According to GGA-PBE, Ru₂Al₉ in P2₁/c, No. 14 (under 1.5 GPa) has a lattice constant a of 6.304 Å, a lattice constant b of 6.498 Å, a lattice constant c of 8.778 Å, a density of 4.133 g/cm³, a mean distance to the nearest neighbour of 2.514 Å and a shortest distance from Ru to its first shell of neighbours of 2.465 Å.
According to GGA-PBE, Mg₃S₂Se in P3m1, No. 156 has a lattice constant a of 4.102 Å, a lattice constant c of 20.04 Å, a density of 2.456 g/cm³ and a mean distance to the nearest neighbour of 2.491 Å.
In the lab, Se (hexagonal chains, P3121) at ambient pressure shows a density of 4.81 g/cm³ (298 K). In the lab, Se (trigonal A8, P3121) at ambient pressure shows a = 4.364, c = 4.959 Å (298 K). According to PBE+D3(BJ), trigonal Se in P3221 (at 6 GPa) has a lattice constant a of 3.765 Å, a lattice constant c of 5.160 Å, a density of 6.210 g/cm³, a mean distance to the nearest neighbour of 2.471 Å, a shortest distance from Se to its first shell of neighbours of 2.471 Å and a longest distance from Se to its first shell of neighbours of 2.471 Å.
At the r²SCAN level, Ta₅NbN₆ in Cm, No. 8 ((010)-plane biaxial strain: +0.5%) shows a lattice constant a of 10.48 Å, a lattice constant b of 5.810 Å, a lattice constant c of 5.241 Å, a density of 13.00 g/cm³, a mean distance to the nearest neighbour of 2.089 Å and a shortest distance from Ta to its first shell of neighbours of 2.047 Å.
At the GGA-PBE level, a freestanding sheet of BiInSeTe₂ shows a lattice constant a of 4.283 Å, a mean distance to the nearest neighbour of 2.985 Å and a height between the outermost atoms of 6.960 Å.
When unstrained MgGeO3 (ilmenite, R-3) is measured, the density is 4.97 g/cm³. At the GGA-PBEsol level, orthorhombic perovskite MgGeO₃ (-3% [001] uniaxial strain) shows a lattice constant a of 5.177 Å, a lattice constant b of 7.312 Å, a lattice constant c of 4.814 Å, a density of 5.282 g/cm³, a mean distance to the nearest neighbour of 1.916 Å and a shortest distance from Ge to its first shell of neighbours of 1.877 Å.
According to GGA-PBE, Sr₂Fe₂Al in C2, No. 5 has a lattice constant a of 10.00 Å, a lattice constant b of 6.100 Å, a lattice constant c of 9.568 Å and a β of the conventional cell of 121.4 °.
At the GGA-PBE level, Sc₂AlIn₃N₆ in P1, No. 1 (under 5 GPa) shows a lattice constant a of 5.955 Å, a lattice constant b of 5.965 Å, a lattice constant c of 6.443 Å, a density of 5.368 g/cm³, a mean distance to the nearest neighbour of 2.015 Å and a shortest distance from In to its first shell of neighbours of 2.119 Å.
At the GGA-PBE level, In₅PAs₂Sb₂ in R3m, No. 160 ((0001)-plane biaxial strain: -1.5%) shows a lattice constant a of 4.403 Å, a lattice constant c of 55.35 Å, a density of 5.352 g/cm³, a mean distance to the nearest neighbour of 2.677 Å, a shortest distance from As to its first shell of neighbours of 2.666 Å and a longest distance from As to its first shell of neighbours of 2.691 Å.
As measured, BeF2 (P3121) has a = 4.739, c = 5.188 Å (single crystal, 100 K, single-crystal X-ray diffraction). According to GGA-PBEsol, alpha-quartz BeF2 in P3121 (remark: doubtful) has a lattice constant a of 4.778 Å.
According to r²SCAN, In4AsSb3 in Cmmm has a lattice constant a of 7.694 Å, a lattice constant b of 14.39 Å, a lattice constant c of 3.765 Å, a density of 7.164 g/cm³ and a mean distance to the nearest neighbour of 3.085 Å.
At the r²SCAN level, NbMoPt₂ in Pm, No. 6 ((001)-plane biaxial strain: +1%) shows a lattice constant a of 5.696 Å, a lattice constant b of 4.600 Å, a lattice constant c of 5.623 Å, a density of 15.08 g/cm³, a mean distance to the nearest neighbour of 2.762 Å and a shortest distance from Nb to its first shell of neighbours of 2.702 Å.
At the GGA-PBEsol level, PdNi₃Si₄ in Pm, No. 6 ((001)-plane biaxial strain: +1.5%) shows a lattice constant a of 5.327 Å, a lattice constant b of 3.401 Å, a lattice constant c of 5.617 Å, a density of 6.444 g/cm³, a mean distance to the nearest neighbour of 2.306 Å and a shortest distance from Ni to its first shell of neighbours of 2.247 Å.
At the GGA-PBE level, InGaAsSb in Pmm2, No. 25 ((001)-plane biaxial strain: -2.4%) shows a lattice constant a of 4.256 Å, a lattice constant b of 4.290 Å, a lattice constant c of 6.365 Å, a density of 5.447 g/cm³, a mean distance to the nearest neighbour of 2.601 Å and a shortest distance from Ga to its first shell of neighbours of 2.540 Å.
According to GGA-PBE, IrPd₃Si₄ in Pm, No. 6 (+1.5% [001] uniaxial strain) has a lattice constant a of 5.597 Å, a lattice constant b of 3.424 Å, a lattice constant c of 6.241 Å, a density of 8.660 g/cm³, a mean distance to the nearest neighbour of 2.437 Å and a shortest distance from Pd to its first shell of neighbours of 2.424 Å.
At the GGA-PBEsol level, Mg3SeTe2 in Imm2 (+1.5% uniaxial strain along [100]) shows a lattice constant a of 4.507 Å, a lattice constant b of 13.33 Å, a lattice constant c of 6.173 Å, a density of 3.646 g/cm³, a mean distance to the nearest neighbour of 2.651 Å and a shortest distance from Mg to its first shell of neighbours of 2.577 Å.
At the GGA-PBE level, RuCoNi₂Si₈ in P4mm, No. 99 ((001)-plane biaxial strain: -1%) shows a lattice constant a of 3.797 Å, a lattice constant c of 11.26 Å, a density of 5.137 g/cm³, a mean distance to the nearest neighbour of 2.333 Å, a shortest distance from Si to its first shell of neighbours of 2.290 Å and a longest distance from Si to its first shell of neighbours of 3.095 Å.
As measured, LuTaO4 (phase not stated) has a density of 9.75 g/cm³. At the GGA-PBEsol level, LuTaO₄ in P4̄m2, No. 115 shows a lattice constant a of 3.528 Å, a density of 10.72 g/cm³ and a shortest distance from O to its first shell of neighbours of 2.011 Å.
At the GGA-PBE level, ScInSi₂O₇ in C2, No. 5 shows a lattice constant a of 6.649 Å, a lattice constant b of 8.673 Å, a lattice constant c of 4.751 Å, a density of 4.078 g/cm³, a mean distance to the nearest neighbour of 1.729 Å and a β of the conventional cell of 102.9 °.
At the DFT-LDA level, Pb₅S₃Te₂ in I4/mmm, No. 139 shows a lattice constant a of 4.317 Å, a lattice constant c of 30.24 Å, a density of 8.175 g/cm³ and a mean distance to the nearest neighbour of 2.924 Å.
According to GGA-PBEsol, SrPbTi₂O₆ in Pmm2, No. 25 has a lattice constant a of 3.892 Å, a lattice constant b of 7.796 Å, a lattice constant c of 3.996 Å, a density of 6.663 g/cm³, a mean distance to the nearest neighbour of 2.028 Å and a shortest distance from Sr to its first shell of neighbours of 2.639 Å.
According to GGA-PBEsol, TiSiC₂ in P3m1, No. 156 has a lattice constant a of 3.241 Å, a lattice constant c of 5.057 Å, a density of 3.609 g/cm³, a mean distance to the nearest neighbour of 1.913 Å, a shortest distance from C to its first shell of neighbours of 1.881 Å and a longest distance from C to its first shell of neighbours of 2.109 Å.
Measurements on unstrained RbYS2 (R-3m) find a = 4.044, c = 22.827 Å (302 K, diffraction). According to GGA-PBE, RbYS₂ in R3̄m, No. 166 ((112̄0)-plane biaxial strain: -1%) has a lattice constant a of 4.055 Å, a lattice constant c of 22.80 Å, a density of 3.631 g/cm³, a mean distance to the nearest neighbour of 2.893 Å, a shortest distance from S to its first shell of neighbours of 2.758 Å and a longest distance from S to its first shell of neighbours of 2.776 Å.
According to GGA-PBEsol, CoCuSi2 in Pmc21 (+1% biaxial strain in the (001) plane) has a lattice constant a of 3.360 Å, a lattice constant b of 5.702 Å, a lattice constant c of 5.132 Å, a density of 6.035 g/cm³, a mean distance to the nearest neighbour of 2.280 Å and a shortest distance from Si to its first shell of neighbours of 2.244 Å.